Task: estimate the GGA-PBEsol result for Sc<sub>2</sub>PBr (#123).
Answer: electronic DOS in a window of about ±0.2 eV centered on the Fermi energy 1.165 states/eV per atom and Fermi velocity averaged over the Fermi surface 2.730 10⁵ m/s

Task: estimate the GGA-PBE result for ZnV2O6 (C2) (remark: doubtful).
Answer: directionally averaged hole effective mass (harmonic mean) 2.894 m₀

Task: estimate the GGA-PBE result for GaIn<sub>2</sub>BN<sub>4</sub> (#8) (6 GPa).
Answer: cell volume per atom 11.9 Å^3/atom

Task: estimate the rSCAN result for Al<sub>4</sub>PAs<sub>3</sub> (#8) (remark: doubtful).
Answer: electron band mass 0.32 m₀

Q: What does GGA-PBE give for In<sub>2</sub>PAs (#115) (under biaxial strain of +2% in the (110) plane, other dimensions fixed)?
A: The mean nearest-neighbour distance is 2.651 Å, the smallest first-neighbour distance of phosphorus is 2.636 Å and the distance from P to its farthest first-shell neighbor is 2.636 Å.

Q: What does GGA-PBEsol give for Pb<sub>2</sub>FeTaO<sub>6</sub> (#123) (remark: not the ground state)?
A: The total magnetic moment per atom is 0.38 Bohr magnetons per atom.

Q: What does GGA-PBEsol give for ZnLi (#221)?
A: The cell volume per atom is 14.1 Å^3/atom.
Measurements on ZnLi (Fd-3m) find a volume of 15.14 Å³/atom (diffraction).

Q: What does rev-vdW-DF2 give for 2H-WS<sub>2</sub>?
A: The Hill shear modulus is 43.12 GPa, the Hill-averaged Young's modulus is 104.2 GPa, the stiffness matrix element C11 is 242.0 GPa, the stiffness matrix element C12 is 52.98 GPa and the stiffness matrix element C13 is 10.66 GPa.
As measured, WS2 (P63/mmc) has a Young's modulus of 302.4 GPa (monolayer).

Q: What does GGA-PBE give for EuNi2Ge2 (I4/mmm) (-1.5% uniaxial strain along [110])?
A: The cell volume per atom is 17.1 Å^3/atom.

Q: What does PBEsol+D3(BJ) give for NaLiSiH<sub>6</sub> (#216)?
A: The formation enthalpy is -0.14 eV atom⁻¹.

Q: What does GGA-PBEsol give for Pt<sub>7</sub>NiGe<sub>3</sub>Si<sub>5</sub> (#6) (+1.2% biaxial strain parallel to (001))?
A: The a is 5.631 Å, the b-axis length is 3.646 Å, the lattice constant c is 11.84 Å, the density ρ is 12.17 g/cm³, the mean nearest-neighbour distance is 2.418 Å and the smallest first-neighbour distance of platinum is 2.400 Å.

Q: What does GGA-PBE give for Mn<sub>5</sub>O<sub>8</sub> (#12)?
A: The maximum atom-resolved spin moment is 4.508 Bohr magnetons.
As measured, Mn5O8 (C2/m) has an ordered moment of 3.8 μB (for Mn, 9 K, neutron powder diffraction).

Q: What does HSE06@PBE give for wurtzite CdTe?
A: The calculated bandgap is 1.27 eV.
In the lab, CdTe (P63mc) shows a band gap of 1.47 eV (film, UV-Vis absorption).

Task: estimate the r²SCAN result for RhCo4Ag (P-6) (+4.5% biaxial strain in the (10-10) plane).
Answer: electronic DOS in a window of about ±0.2 eV centered on the Fermi energy 0.887 states/eV per atom, spin polarisation in the vicinity of the Fermi level -66.87 % and maximum atom-resolved spin moment 2.107 Bohr magnetons

Task: estimate the LDA result for alpha-BeCl<sub>2</sub> (#72).
Answer: calculated lowest direct bandgap 6.147 eV

Q: What does GGA-PBE give for RhCu (#187)?
A: The electronic DOS in a window of about ±0.2 eV centered on the Fermi energy is 1.263 states/eV per atom, the Fermi velocity averaged over the Fermi surface is 3.087 10⁵ m/s, the spin polarisation in the vicinity of the Fermi level is -31.01 % and the maximum atom-resolved spin moment is 0.469 Bohr magnetons.